Co7Sn in Fm-3m, #225 / OFR2 (remark: doubtful) / electronic density of states near the Fermi level (within about 0.2 eV): 0.995 states/eV per atom
VMnNi2 in I4/mmm, #139 / r2SCAN+rVV10 (remark: doubtful) / electronic density of states near the Fermi level (within about 0.2 eV): 0.554 states/eV per atom / average electron speed at the Fermi level: 3.876 10⁵ m/s / spin polarization ratio near the Fermi energy: -42.20 % / maximum spin magnetic moment on a single atom: 3.124 μB
Ir2PtPd in P4/mmm, #123 / GGA-PBEsol / electronic density of states near the Fermi level (within about 0.2 eV): 1.247 states/eV per atom / average electron speed at the Fermi level: 3.768 10⁵ m/s / G_VRH: 139.7 GPa / E_Hill: 364.9 GPa / elastic constant C11: 486.8 GPa / elastic constant C12: 204.8 GPa
Hf3TaC2N2 in R-3m, #166 / GGA-PBEsol / electronic density of states near the Fermi level (within about 0.2 eV): 0.273 states/eV per atom
rutile molybdenum(IV) oxide in P42/mnm, #136 / HSE06 hybrid DFT (remark: doubtful: the cells may differ in a second way, such as a distortion that only some of them made, so their differences needn't come from the stated change) / electronic density of states near the Fermi level (within about 0.2 eV): 0.080 states/eV per atom / spin polarization ratio near the Fermi energy: 100 % / maximum spin magnetic moment on a single atom: 1.889 μB
Ni2In in Cmcm, #63, +3% axial strain in the [100] direction / r2SCAN meta-GGA / electronic density of states near the Fermi level (within about 0.2 eV): 0.692 states/eV per atom / energy relative to the unstrained structure: 1.987 meV per atom / uniaxial stress σ (positive in tension): 1.837 GPa
NiTaNb2W4 in C2/m / GGA-PBEsol / electronic density of states near the Fermi level (within about 0.2 eV): 0.803 states/eV per atom
MnNi5Ga2 in I4/mmm, #139 / DFT-LDA (remark: not the ground state) / electronic density of states near the Fermi level (within about 0.2 eV): 0.723 states/eV per atom / spin polarization ratio near the Fermi energy: -23.14 % / maximum spin magnetic moment on a single atom: 3.180 μB
Mn6CoAl in P4/mmm, #123 / mBEEF (remark: doubtful) / electronic density of states near the Fermi level (within about 0.2 eV): 0.724 states/eV per atom / spin polarization ratio near the Fermi energy: -38.42 % / maximum spin magnetic moment on a single atom: 3.001 μB
WAs in P4/nmm, #129, lattice parameters set to WSi values / r2SCAN-L / electronic density of states near the Fermi level (within about 0.2 eV): 0.414 states/eV per atom / average electron speed at the Fermi level: 6.852 10⁵ m/s
Ti5Mn3 in P4/mmm, on the lattice of Zr5Mn3 / GGA-PBEsol (remark: doubtful) / electronic density of states near the Fermi level (within about 0.2 eV): 0.964 states/eV per atom / spin polarization ratio near the Fermi energy: 48.14 % / maximum spin magnetic moment on a single atom: 0.608 μB
VMn2Al5 in I4/mmm, #139 / optB86b-vdW / electronic density of states near the Fermi level (within about 0.2 eV): 0.435 states/eV per atom / spin polarization ratio near the Fermi energy: -43.67 % / maximum spin magnetic moment on a single atom: 2.084 μB
MnFe2Co4Pt2 in P3m1, #156, biaxial ε∥ = -2%, (0001) plane / r2SCAN meta-GGA / electronic density of states near the Fermi level (within about 0.2 eV): 0.714 states/eV per atom / spin polarization ratio near the Fermi energy: -56.19 % / maximum spin magnetic moment on a single atom: 3.239 μB
PdPt4Ni3 in I4/mmm / r2SCAN+rVV10 / electronic density of states near the Fermi level (within about 0.2 eV): 0.856 states/eV per atom / spin polarization ratio near the Fermi energy: -52.84 % / maximum spin magnetic moment on a single atom: 1.025 μB
Mn6NiBi2 in P-62m, #189, ε_biax = -3% in the (10-10) plane, all other strains zero / GGA-PBEsol / electronic density of states near the Fermi level (within about 0.2 eV): 0.660 states/eV per atom / maximum spin magnetic moment on a single atom: 3.136 μB / energy relative to the unstrained structure: 15.51 meV per atom / average in-plane normal stress (+ tensile, − compressive): -5.524 GPa
MnCoNi2Al4 in P4/mmm, #123 / HISS / electronic density of states near the Fermi level (within about 0.2 eV): 0.311 states/eV per atom
CaGa2 in R-3m, #166 / WC / electronic density of states near the Fermi level (within about 0.2 eV): 0.478 states/eV per atom / average electron speed at the Fermi level: 7.012 10⁵ m/s
hexagonal close-packed nickel / WC / electronic density of states near the Fermi level (within about 0.2 eV): 1.988 states/eV per atom / spin polarization ratio near the Fermi energy: -82.79 % / maximum spin magnetic moment on a single atom: 0.632 μB; vs experiment: Ni (Fm-3m): ordered moment = 0.62 μB (for Ni, neutron scattering)
ZrNiGe4 in P4/mmm, -2% biaxial strain in the (001) plane / r2SCAN meta-GGA / electronic density of states near the Fermi level (within about 0.2 eV): 0.407 states/eV per atom / energy relative to the unstrained structure: 6.938 meV per atom / average in-plane normal stress (+ tensile, − compressive): -3.130 GPa
SnTaSTe3 in P3m1, #156 / MS-PBEl / electronic density of states near the Fermi level (within about 0.2 eV): 0.779 states/eV per atom
PdInSn in R3m, #160 / r2SCAN meta-GGA / electronic density of states near the Fermi level (within about 0.2 eV): 0.419 states/eV per atom / average electron speed at the Fermi level: 7.662 10⁵ m/s
La3InO in Pm-3m, #221, lattice parameters set to Gd3InO values / HSE06 hybrid DFT / electronic density of states near the Fermi level (within about 0.2 eV): 0.311 states/eV per atom
CsHfI3 in P63/mmc / rSCAN / electronic density of states near the Fermi level (within about 0.2 eV): 0.545 states/eV per atom
WTi2Al3 in Amm2, #38, +2.4% axial strain in the [001] direction / DFT-LDA / electronic density of states near the Fermi level (within about 0.2 eV): 0.730 states/eV per atom